Computed values

compound  space group  system  functional  remark  result  experiment
WAsSe4  I41/a  -  PBEsol  -  mean atomic volume 21 Å³ per atom  -
hexagonal NiSe  -  -  LDA  -  mean atomic volume 14 Å³ per atom  volume 15.55 Å³/atom (diffraction)
RuNi2Ga  Fm-3m, #225  at 12 GPa  PET-OMat-S (machine-learned potential)  -  mean atomic volume 12 Å³ per atom  -
Cd4Zn2SSe5  P3m1, #156  (0001) plane strained biaxially by -1.5%  LAK  -  calculated E_gap 1.5 eV  -
TlGaAlSb3  Imm2, #44  -  SCAN  doubtful: it includes the strain energy of another functional's geometry  enthalpy of formation -0.1 eV per atom  -
TiTa2Si6  C222, #21  uniaxial strain ∥ [100]: +0.8%  PBEsol  -  density of states N(E) averaged over approximately EF ± 0.2 eV 0.235 states/eV per atom; strain energy 0.980 meV atom⁻¹; uniaxial normal stress (compression negative) 2.908 GPa  -
alpha-LiH2N  I-4, #82  -  PBE+D3(BJ)  -  effective mass of electrons 0.56 m_e  -
In2Au2O3Te3  C2  -  r²SCAN  -  density of states N(E) averaged over approximately EF ± 0.2 eV 0.156 states/eV per atom  -
Cr3Mn3Zn2C2  P4mm  -  MACE-MPA-0 (machine-learned potential)  -  enthalpy of formation 0.0 eV per atom  -
ordered Ga0.4Al0.6As0.6Sb0.4  R3m, #160  (11-20) plane strained biaxially by +3%  PBEsol  -  cell length a 4.229 Å; c-axis length 52.46 Å; calculated density 4.327 g/cm3; mean nearest-neighbour (NN) spacing 2.548 Å; shortest As–neighbor distance in the first coordination shell 2.506 Å; first-shell As bond distance (max.) 2.580 Å  -
ordered ScIn0.5Al0.5O3  R3, #146  -  LDA  -  effective mass of electrons 0.49 m_e  -
ZnFeNiO4  Imma  -  CHGNet 0.3.0 (machine-learned potential)  without LO-TO splitting  highest optical phonon frequency at Γ 508 cm-1  -
ordered Sn0.5Ge0.5O2  F-43m, #216  constrained to the TiGeO4 lattice  PBE  -  static εr 11  -
RhCo  P-6m2, #187  -  PBE  -  magnetization M 1.2 μB/atom  -
LiC  Immm, #71  (001) plane strained biaxially by +4.5%  PBE+D3  without LO-TO splitting  highest optical phonon frequency at Γ 1856 cm-1  unstrained LiC (Immm): highest zone-centre phonon 1872 cm⁻¹ (powder, Raman at room temperature)
κ-Hf9W4Ni  -  -  PBE  -  maximum site-projected spin moment 0.000 μB  -
LiLaSn2O6  Fm-3m, #225  -  WC  -  effective mass of electrons 0.20 m_e  -
wurtzite InP  P63mc  at 1 GPa  PBEsol  -  minimum optical phonon frequency ω_min at the Γ point (imaginary modes negative) 48.79 cm-1  -
B2 YRh  Pm-3m, #221  at 2 GPa  PBE  doubtful  density of states N(E) averaged over approximately EF ± 0.2 eV 0.536 states/eV per atom; Fermi-surface average of vF 4.874 10⁵ m/s  -
Heusler TaRu2Al  -  -  PBE  -  cell length a 6.183 Å; calculated density 11.52 g/cm3; mean nearest-neighbour (NN) spacing 2.677 Å; shortest Ta–neighbor distance in the first coordination shell 2.677 Å; first-shell Ta bond distance (max.) 2.677 Å  a = 6.13 Å (powder X-ray diffraction)
Ce2CoZrO6  Fm-3m, #225  -  PBE  -  enthalpy of formation -2.6 eV per atom  -
rutile IrO2  -  (001) plane strained biaxially by -0.75%  MACE-MPA-0 (machine-learned potential)  -  mean atomic volume 11 Å³ per atom  unstrained IrO2 (P42/mnm): volume 10.68 Å³/atom (diffraction)
InAl2P3  P3m1  -  PET-MAD-S 1.6 (machine-learned potential)  -  enthalpy of formation -0.6 eV per atom  -
Sc2Ge2Te5  P-3m1, #164  uniaxial ε_[1-100] = +1%, ε⊥ = 0  rev-vdW-DF2  -  strain energy 0.627 meV atom⁻¹; uniaxial normal stress (compression negative) 0.754 GPa  -
GaB2N3  Cmcm, #63  -  rev-vdW-DF2  -  effective mass of electrons 0.53 m_e  -
AuCu3Sn4  C2/m, #12  (001) plane strained biaxially by -1.5%  PBEsol  doubtful  strain along the (001) plane normal 1.342 %  -
ordered Zr0.75Hf0.25O2  Pmm2, #25  uniaxial strain ∥ [100]: -0.75%  SevenNet-l3i5 (machine-learned potential)  -  mean atomic volume 12 Å³ per atom  -
LiBr  Fm-3m, #225  constrained to the LiCl lattice  GLLB-SC  -  effective mass of electrons 0.35 m_e  -
Ga2Al4N3Sb3  P3m1, #156  -  LDA  doubtful: it includes the strain energy of another functional's geometry  enthalpy of formation -0.5 eV per atom  -
body-centered cubic Ag  -  -  PBE  -  calculated density 9.944 g/cm3; mean nearest-neighbour (NN) spacing 2.860 Å; cell length a 3.303 Å; mean Ag-site bond distance (CN = 8) 2.860 Å  Ag (Fm-3m): density 10.51 g/cm³ (99.9% Ag)
Ta2O5  Pmm2, #25  uniaxial strain ∥ [100]: -1%  PBE  -  effective mass of electrons 0.57 m_e  -
LuScO3  I4/mcm  -  r²SCAN  -  mean atomic volume 12 Å³ per atom  -